{"compound": "ordered In0.5Al0.5N", "space_group": "P3m1", "system": "neutral lithium in an interstitial position (Li_i), +1.5% biaxial strain in the (0001) plane of the ordered structure, 36-atom supercell, referenced to the pure elements", "method": "PW91", "remark": "doubtful: it includes the strain energy of another functional's geometry", "formation enthalpy [eV]": 1.03}
{"compound": "ordered W0.25Mo0.75N", "space_group": "P-3m1", "system": "tungsten-site vanadium, substitution level 1/4", "method": "RPBE", "remark": "doubtful: it includes the strain energy of another functional's geometry", "ΔE_sub [eV]": -2.04}
{"compound": "FeCoPtNi", "space_group": "P4mm", "system": "(110) surface, 5.5 Å film", "method": "EAM (force field)", "surface energy per unit area [J/m^2]": 2.30}
{"compound": "Co3Fe2NiP4", "space_group": "Pmm2", "method": "DFT (PBE)", "density [g cm⁻³]": 6.698, "mean nearest-neighbor separation [Å]": 2.194, "lattice parameter along the a axis [Å]": 3.136, "b lattice parameter [Å]": 6.272, "unit cell dimension c [Å]": 5.937, "mean separation ⟨d⟩ between nickel and its 4 closest neighbors [Å]": 2.334}
{"compound": "AgInI4", "space_group": "P2/m", "system": "2D sheet, 2-layer slab", "method": "HSE06 hybrid DFT", "calculated energy gap [eV]": 1.46}
{"compound": "zinc-blende HfC", "space_group": "F-43m", "system": "neutral C interstitial, 32-atom cell, C-rich", "method": "SevenNet-l3i5 (machine-learned potential)", "formation enthalpy [eV]": 0.94}
{"compound": "TiSiC2", "space_group": "P1", "system": "neutral carbon vacancy (V_C) (site 7 of 8), 48-atom simulation cell", "method": "r2SCAN meta-GGA", "remark": "doubtful: the moment doesn't fit the electron count, so bands are partly filled on this k-mesh", "M_tot per cell [μB]": 1.75, "maximum local spin moment [μB]": 0.183}
{"compound": "InGa5N6", "space_group": "P3m1", "system": "Si substituting for Ga (site 1 of 5), 1 in 15", "method": "DFT (PBEsol)", "ΔE_sub [eV]": -0.28}
{"compound": "gallium selenide(11-20) slab", "space_group": "P6_3/mmc", "system": "13.4-Å-thick slab", "method": "r2SCAN meta-GGA", "density of states within about 0.2 eV of the Fermi energy [states/eV per atom]": 0.189}
{"compound": "C49 hafnium digermanide(001) slab", "system": "9.4-Å-thick slab", "method": "MS2", "calculated energy gap [eV]": 0.00, "lab value": "bulk HfGe2 (Cmcm): band gap 0 eV (a metal, no gap)"}
{"compound": "YPb3", "space_group": "Pm-3m", "system": "(111) surface, 11.3 Å film", "method": "DFT (PBE)", "calculated energy gap [eV]": 0.00, "lab value": "bulk YPb3 (L1_2, Pm-3m): band gap 0 eV (a metal, no gap)"}
{"compound": "ordered Ge0.5Si2.5N4", "space_group": "Pm", "system": "neutral native silicon interstitial (Si_i), 28-atom simulation cell", "method": "HSE06@PBE", "calculated largest gap near EF [eV]": 2.523, "calculated HOMO-LUMO gap [eV]": 2.523}
{"compound": "Ag2Ga2TeSe3", "space_group": "Fmm2", "system": "Pb substituting for Ga, 1 in 8", "method": "r²SCAN+rVV10", "ΔE_sub [eV]": 1.06}
{"compound": "O3-NaRhO2", "space_group": "R-3m", "system": "ε_biaxial = -3%, strain plane (0001)", "method": "HSE06@PBE", "calculated largest gap near EF [eV]": 3.268, "calculated HOMO-LUMO gap [eV]": 3.268, "lab value": "unstrained NaRhO2 (R-3m): band gap 1.8 eV (298 K, UV-vis diffuse reflectance)"}
{"compound": "Hf8C5", "space_group": "R-3m", "system": "Zr substituting for Hf (3-fold site), 1 in 16", "method": "r2SCAN meta-GGA", "lattice parameter along the a axis [Å]": 6.561, "unit cell dimension c [Å]": 15.99, "avg. dopant–NN distance (3 neighbors) [Å]": 2.293, "atomic volume change ΔΩ/Ω0 [%]": 0.321}
{"compound": "ordered Mg0.2Zn0.8O", "space_group": "I4/mmm", "system": "zinc-site gallium (Ga_Zn) (site 2 of 2), substitution level 1/20", "method": "DFT (PBEsol)", "remark": "doubtful", "ΔE_sub [eV]": 0.24}
{"compound": "Mg6S3SeTe2", "space_group": "Pmm2", "system": "neutral antisite sulfur on the tellurium sublattice (S_Te) (site 2 of 2), 24-atom simulation cell", "method": "HSE06 hybrid DFT", "calculated largest gap near EF [eV]": 2.575, "calculated HOMO-LUMO gap [eV]": 2.575}
{"compound": "indium", "space_group": "Fm-3m", "system": "gallium substitutional (Ga_In), substitution level 1/27", "method": "DFT-LDA", "density of states within about 0.4 eV of the Fermi energy [states/eV per atom]": 0.421}
{"compound": "ordered Ga0.25Al0.75As", "space_group": "Pm", "method": "PET-MAD-S 1.6 (machine-learned potential)", "incompressibility [GPa]": 68}
{"compound": "Na14Mn2O9", "space_group": "P-3", "system": "neutral sodium vacancy (V_Na) (site 3 of 3), 25-atom simulation cell", "method": "r2SCAN meta-GGA", "remark": "doubtful", "calculated largest gap near EF [eV]": 0.526, "calculated HOMO-LUMO gap [eV]": 0.155}
{"compound": "barium sulfide", "space_group": "P6_3/mmc", "method": "MACE-MPA-0 (machine-learned potential)", "average volume per atom [Å^3/atom]": 34.2, "lab value": "BaS (Fm-3m): volume 32.58 Å³/atom (diffraction)"}
{"compound": "Mg2SnO4", "space_group": "Pbam", "system": "(100) surface, 7.8 Å film", "method": "PBEsol+D3", "IP [eV]": 6.46}
{"compound": "B2 NiMn", "space_group": "Pm-3m", "system": "(110) surface, 4.1 Å film", "method": "DFT (PBEsol)", "workfunction [eV]": 4.55}
{"compound": "In2GaN3", "space_group": "P6_3mc", "method": "HSE03", "calculated largest gap near EF [eV]": 0.927, "calculated HOMO-LUMO gap [eV]": 0.927}